vacancy-ordered double perovskite Rb2ZrCl6 [Fm-3m] by r²SCAN → mean atomic volume 29.6 Å³ per atom; vs measured: volume = 29.29 Å³/atom (diffraction)
FeO2Se2Ta [P2/m], -0.75% [001] uniaxial strain by AM05 → magnetic moment 0.00 Bohr magnetons per atom
Ti3Co3Ge2Si [P-6] by PBEsol → DOS within ~0.2 eV of E_F 0.771 states/eV per atom
orthorhombic lanthanum tantalate by PBEsol → mean atomic volume 13.5 Å³ per atom; vs measured: volume = 13.72 Å³/atom (diffraction)
silicon carbide (SiC) [P-6m2], +1% [1-100] uniaxial strain by GFN1-xTB (tight binding) → mean atomic volume 16.0 Å³ per atom; vs measured: unstrained SiC (R3m): volume = 10.33 Å³/atom (diffraction)
Cu2O [Pn-3m], +1.5% uniaxial strain along [001], other dimensions held by PBE → computed lowest direct band-gap energy E_dir 0.410 eV; vs measured: unstrained Cu2O (Pn-3m): band gap = 2.2 eV (direct)
ordered Zr0.5Ti0.5O2 [Pmn21], ε_biax = +1% in the (001) plane by LDA → average electron effective mass 0.92 mₑ
tantalum dioxyfluoride (TaO2F) [P42/mmc], ε_biax = -1.6% in the (100) plane by GLLB-SC → computed band gap 4.51 eV; vs measured: unstrained TaO2F (perovskite-type with empty A site, Pm-3m): band gap = 4.1 eV (powder, diffuse reflectance)
ordered CdS0.75Se0.25 [Pmm2], ε_biax = +1.6% in the (001) plane by r²SCAN (remark: without LO-TO splitting) → highest optical phonon frequency at Γ 284 cm-1
Ge3Ti5 [P63/mcm], -3% [0001] uniaxial strain by PBEsol → mean atomic volume 15.3 Å³ per atom; vs measured: unstrained Ge3Ti5 (P63/mcm): volume = 16.06 Å³/atom (diffraction)
Mg3Pb5S7Se [R3m] by r²SCAN → a 4.012 angstrom, c lattice constant 80.89 angstrom, crystallographic density D_x 6.240 g/cm3, avg. NN distance r_NN 2.833 angstrom, shortest bond length from Mg to its first coordination sphere 2.674 angstrom, longest Mg–neighbour distance in the first coordination sphere 2.767 angstrom
zinc-blende Si0.5Ge0.5 by PBEsol → E − E(Cm) -1.22 meV/atom